Co3Rh (Pm-3m); HSE; atomic volume 12 Å³/atom
ordered PtSn₀.₇₅Si₀.₂₅S (P1, No. 1); PET-MAD-S 1.6 (machine-learned potential); atomic volume 19 Å³/atom
LaBr₂ (lanthanum bromide) (R3m, No. 160), +1.2% (0001) biaxial strain; HSE06+D3(BJ); atomic volume 32 Å³/atom; vs lab value: unstrained LaBr2 (P63/mmc): volume = 33.71 Å³/atom (diffraction)
SrCr2C2 (I4/mmm), +0.5% biaxial strain in the (001) plane; r²SCAN; atomic volume 15 Å³/atom
alpha-ThSi2-type LaSi₂ (I4₁/amd, No. 141); rMS-RPBEl; atomic volume 22 Å³/atom
As1 Ga5 N2 Sb2 (Cm, No. 8); HSE; atomic volume 19 Å³/atom
Sc2TiIr3 (P2/m); SG4; atomic volume 16 Å³/atom
Au2 Ge1 Se3 (Cc, No. 9); HISS; atomic volume 26 Å³/atom
ordered In₀.₇₅Al₀.₂₅As (R3m, No. 160), +1.6% axial strain in the [112̄0] direction; HSE12s; atomic volume 27 Å³/atom
Ag1 Bi1 Br2 S1 (Cmcm, No. 63); GGA-PBEsol; atomic volume 25 Å³/atom
Ta2NbAsP2 (Amm2); HSE12s; atomic volume 16 Å³/atom
CoV (Pm-3m); HSEsol; atomic volume 12 Å³/atom
H2 Hf1 Se1 (R3m, No. 160); PET-OMAD-S (machine-learned potential); atomic volume 12 Å³/atom
Au2 Si1 Te4 Zn1 (I4̄, No. 82); optB88-vdW; atomic volume 31 Å³/atom
TiNiSi (titanium nickel silicide) (C2/m, No. 12); HSE; atomic volume 13 Å³/atom; vs lab value: TiNiSi (Pnma): volume = 13.19 Å³/atom (diffraction)
Cl1 Cs1 F6 (R3̄m, No. 166); HSE; atomic volume 19 Å³/atom
Ge1 Ni1 Si1 (F4̄3m, No. 216); optPBE-vdW; atomic volume 15 Å³/atom
BeCdSn₂P₄ (beryllium cadmium tin phosphide) (I4̄, No. 82); LDA; atomic volume 22 Å³/atom
B2 PdCu (Pm3̄m, No. 221), -0.5% (111) biaxial strain; LDA; atomic volume 13 Å³/atom; vs lab value: unstrained PdCu (Pm-3m): volume = 13.34 Å³/atom (diffraction)
β-cristobalite SiO₂ (I4̄2d, No. 122), +2% axial strain in the [110] direction; optB88-vdW; atomic volume 14 Å³/atom; vs lab value: unstrained SiO2 (P3221): volume = 12.55 Å³/atom (diffraction)
Pd-Cd compound Pd₃Cd (Pm3̄m, No. 221); vdW-DF3-opt1; atomic volume 16 Å³/atom
Ti₂HfMoC₄ (titanium hafnium molybdenum carbide) (P2/m, No. 10); PET-MAD-S 1.6 (machine-learned potential); atomic volume 11 Å³/atom
V₂S₃ (vanadium sulfide) (R3̄c, No. 167), at 6 GPa; LDA; atomic volume 14 Å³/atom
Fe-Mn-Pt-Ni compound FeMn₃PtNi₄ (Imm2, No. 44); MACE-MPA-0 (machine-learned potential) (remark: not the ground state); atomic volume 12 Å³/atom
NiAuIn (Imma); r²SCAN; atomic volume 18 Å³/atom
CaPt5 (P6/mmm); MACE-MPA-0 (machine-learned potential); atomic volume 19 Å³/atom
Ru-Pt-Ni compound Ru₂PtNi (Pmm2, No. 25); MACE-MPA-0 (machine-learned potential); atomic volume 14 Å³/atom
Ru-Rh-Al compound Ru₃RhAl₄ (Cmmm, No. 65); r²SCAN; atomic volume 13 Å³/atom
Co-Al compound CoAl₅ (I4/mcm, No. 140); GGA-PBEsol; atomic volume 15 Å³/atom
La-Pt-Ga compound La₂PtGa (P4/mmm, No. 123); GGA-PBEsol; atomic volume 25 Å³/atom
O6 S1 Sr1 Zr1 (P312, No. 149); r²SCAN; atomic volume 13 Å³/atom
ordered Hf₂Ta₀.₅Nb₀.₅C₃ (C2/m, No. 12); HSE; atomic volume 12 Å³/atom